Simulation summary

At the r2SCAN level, Nb5Pd2 (space group I4/mmm) shows a mean atomic volume of 17.1 A^3/atom.

According to r2SCAN+U, KGaUBr6 (space group P-31c) has a mean atomic volume of 38.7 A^3/atom.

At the r2SCAN level, Sr5Si3 (space group I4/mcm) shows a mean atomic volume of 32.3 A^3/atom. In experiments on it, the volume is 32.17 Å³/atom (298 K, diffraction).

According to r2SCAN+rVV10, Tl3CeSb2S6 (space group C2/m) has a mean atomic volume of 26.4 A^3/atom.

According to r2SCAN+rVV10, KTl2RuBr8 (space group P2/m) has a mean atomic volume of 30.6 A^3/atom.

According to r2SCAN, Zr2Ru (space group P4/mmm) has a mean atomic volume of 19.1 A^3/atom.

At the r2SCAN level, Y2CSb (space group R-3m) shows a mean atomic volume of 22.1 A^3/atom.

According to r2SCAN, Na3Cr3SnS8 (space group R-3m) has a mean atomic volume of 19.5 A^3/atom.

According to r2SCAN, BiAlGeO5 (space group Pbam) has a mean atomic volume of 11.2 A^3/atom.

At the r2SCAN+rVV10 level, SrAg2NpCl8 (space group P-1) shows a mean atomic volume of 27.1 A^3/atom.

At the r2SCAN+rVV10 level, ThPo2I2 (space group C2/m) shows a mean atomic volume of 41.1 A^3/atom.

According to r2SCAN, La11Au4In9 (space group Cmmm) has a mean atomic volume of 28.9 A^3/atom.

At the r2SCAN level, Ag2Al (space group P-62m) shows a mean atomic volume of 16.4 A^3/atom.

According to r2SCAN, Zr4ZnSi (space group P4/mcc) has a mean atomic volume of 19.8 A^3/atom.

According to r2SCAN, 6H-Ba3NdRu2O9 has a mean atomic volume of 15.2 A^3/atom. When it is measured, the volume is 14.96 Å³/atom (diffraction).

According to r2SCAN+rVV10, ZnIn2Se4 (space group P-42m) has a mean atomic volume of 26.8 A^3/atom. Measurements on ZnIn2Se4 (I-4) find a volume of 26.60 Å³/atom (diffraction).

According to r2SCAN, Y4NBr2Cl3 (space group C2/m) has a mean atomic volume of 23.8 A^3/atom.

According to r2SCAN, Ag3As (space group Pm-3m) has a mean atomic volume of 17.6 A^3/atom.

According to r2SCAN+U, LaCrO3 (space group Imma) has a mean atomic volume of 11.8 A^3/atom. When LaCrO3 (Pnma) is measured, the volume is 11.76 Å³/atom (293 K, diffraction).

According to r2SCAN+rVV10, C8H10FeO4 (space group P-1) has a mean atomic volume of 8.9 A^3/atom. Measurements on it find a volume of 9.39 Å³/atom (298 K, diffraction).

At the r2SCAN level, perovskite SrNbO2N shows a mean atomic volume of 13.0 A^3/atom.

According to r2SCAN, LaZrS3 (space group Pnma) has a mean atomic volume of 21.8 A^3/atom.

At the r2SCAN level, Y2Cu4Zn5 (space group Immm) shows a mean atomic volume of 16.4 A^3/atom.

At the r2SCAN level, Na(O2)4 (space group R-3m) shows a mean atomic volume of 15.0 A^3/atom.